Task: estimate the PBE result for HfVO4 (P4/mmm) (at 12 GPa).
Answer: calculated bandgap 0.00 eV

Measurements on unstrained SrTiO3 (I4/mcm) find a volume of 11.84 Å³/atom (diffraction).
Q: What does rigid-ion Morse (force field) give for antiferrodistortive strontium titanium trioxide (uniaxial [001] strain of +1.5%) (remark: doubtful)?
A: The volume is 12.1 Å³/atom.

Task: estimate the PBE+SOC result for B2 YZn (external pressure of 4 GPa).
Answer: density of states within about 0.2 eV of the Fermi energy 1.131 states/eV per atom and avg. Fermi velocity v_F 2.907 10⁵ m/s

Task: estimate the PBEsol result for ordered SnS₁.₂₅Se₀.₇₅ (Cm, monoclinic) (under biaxial strain of -3% in the (100) plane).
Answer: strain energy per atom 10.67 meV atom⁻¹ and average in-plane stress (σ_xx + σ_yy)/2 (tensile > 0) -2.462 GPa

Q: What does PBEsol+U give for Mg4HfTiSe8 (P2221)?
A: The hole conductivity effective mass (directional harmonic mean) is 0.544 m₀.

Experiment gives Ga (Cmce) a volume of 19.59 Å³/atom (diffraction).
Q: What does PET-OMat-S (machine-learned potential) give for Ga (Cmce)?
A: The volume is 20.3 Å³/atom.

Q: What does MACE-MPA-0 (machine-learned potential) give for NaYSe₂ (R3̄m, rhombohedral)?
A: The lowest ω_opt(Γ) (< 0 if imaginary) is 115.3 1/cm.

Q: What does PBE give for ordered ZnSn₀.₂₅Ge₀.₂₅Si₀.₅N₂ (P1, triclinic) (uniaxial [100] strain of -3%)?
A: The volume is 11.5 Å³/atom.

Task: estimate the PET-OMAD-S (machine-learned potential) result for ZrMoN2 (R-3m).
Answer: C44 201.5 GPa, Poisson's ratio (Voigt–Reuss–Hill average) 0.365, isotropic aggregate V_P 6.865 km s⁻¹, v_t (polycrystal) 3.162 km s⁻¹ and θ_D from the mean sound velocity 481.1 K

Q: What does r²SCAN give for t-tellurium?
A: The lowest ω_opt(Γ) (< 0 if imaginary) is 81.62 1/cm.

Q: What does PBEsol give for TiAl (titanium monoaluminide) (P6̄m2, hexagonal)?
A: The lowest ω_opt(Γ) (< 0 if imaginary) is 182.7 1/cm.

Q: What does rev-vdW-DF2 give for Pt₃Se₄Te₂ (P3m1, trigonal) (under biaxial strain of +2% in the (0001) plane)?
A: The calculated bandgap is 0.00 eV.

Q: What does PBE give for CdMg3O4 (Cm) (+1.8% shear strain between [010] and [001])?
A: The calculated direct gap E_g,dir is 1.815 eV.

Q: What does MACE-MPA-0 (machine-learned potential) give for Hf3ZrO8 (P1) (remark: without LO-TO splitting)?
A: The highest phonon wavenumber at q = 0 (without LO–TO splitting) is 694 1/cm.

Task: estimate the PET-OMAD-S (machine-learned potential) result for In6AlSb7 (I-4m2).
Answer: volume 33.8 Å³/atom

Task: estimate the r²SCAN result for Ba₂ZrSnO₆ (Fm3̄m, cubic).
Answer: electron band mass 0.45 m₀

Q: What does PBE give for ordered Sn₀.₂Ge₀.₄Si₀.₄ (Cm, monoclinic) (remark: doubtful: the gap is so narrow that the bands may be inverted)?
A: The hole conductivity effective mass (directional harmonic mean) is 0.091 m₀.

When GaSe (P63/mmc) is measured, the band gap is 2.0 eV.
Q: What does rev-vdW-DF2 give for β-gallium monoselenide?
A: The calculated bandgap is 0.71 eV.

Q: What does r²SCAN give for Pb₃ZrNb₂O₉ (P4/mmm, tetragonal) (under biaxial strain of +2% in the (001) plane)?
A: The density of states within about 0.4 eV of the Fermi energy is 0.308 states/eV per atom and the average in-plane stress (σ_xx + σ_yy)/2 (tensile > 0) is 6.824 GPa.

Task: estimate the PBEsol result for tetragonal lithium indate (under biaxial strain of -1.5% in the (001) plane).
Answer: strain along the (001) plane normal 2.753 %

Task: estimate the PBE result for Fe2OF3 (Cmcm) (remark: not the ground state).
Answer: largest local spin magnetic moment μ_spin 3.953 Bohr magnetons

In experiments on unstrained Si2N2O (Cmc21), the refractive index is 1.74 (at 589 nm, least principal value).
Q: What does PBE give for sinoite (disilicon dinitride oxide) (uniaxial [010] strain of +2%)?
A: The lowest ω_opt(Γ) (< 0 if imaginary) is 167.2 1/cm, the average ε_∞ is 3.361 and the directionally averaged long-wavelength refractive index is 1.833.

When Ti5Si3 (P63/mcm) is measured, the volume is 15.57 Å³/atom (diffraction).
Q: What does PBEsol give for hexagonal pentatitanium trisilicide?
A: The volume is 15.0 Å³/atom.

Task: estimate the r²SCAN result for a two-dimensional crystal of BN (boron nitride) (+2.4% uniaxial strain along the shortest lattice vector, other dimensions fixed) (remark: without LO-TO splitting).
Answer: highest phonon wavenumber at q = 0 (without LO–TO splitting) 1323 1/cm

Task: estimate the PBE result for MoCu₅ (Cm, monoclinic) (keeping the MoRu₅ lattice).
Answer: density of states within about 0.2 eV of the Fermi energy 0.722 states/eV per atom

Q: What does mBJ give for normal spinel magnesium gallium oxide (under biaxial strain of -3% in the (001) plane) (remark: doubtful)?
A: The hole conductivity effective mass (directional harmonic mean) is 1.701 m₀.

Task: estimate the LDA result for ordered Sc₀.₂₅Ga₀.₂₅Al₀.₅N (Pm, monoclinic) (under biaxial strain of +1.6% in the (001) plane).
Answer: electron band mass 0.33 m₀

Q: What does PBEsol give for IrPtSi₂ (Pmm2, orthorhombic) (remark: doubtful: it includes the strain energy of another functional's geometry)?
A: The E_form is -0.61 eV per atom.

Task: estimate the PBEsol result for zinc-blende indium monoarsenide (F4̄3m, cubic) (under biaxial strain of +2.4% in the (111) plane).
Answer: lowest ω_opt(Γ) (< 0 if imaginary) 197.7 1/cm

Task: estimate the r²SCAN result for Pd2NiF6 (Cmce).
Answer: largest local spin magnetic moment μ_spin 1.740 Bohr magnetons

Experiment gives CrO3 (Ama2) a volume of 14.71 Å³/atom (diffraction).
Task: estimate the LDA result for CrO₃ (chromic anhydride) (Ama2, orthorhombic).
Answer: volume 13.1 Å³/atom

Q: What does HSE06 give for ordered Cd₀.₅Zn₀.₅O (P4̄m2, tetragonal)?
A: The calculated bandgap is 1.42 eV.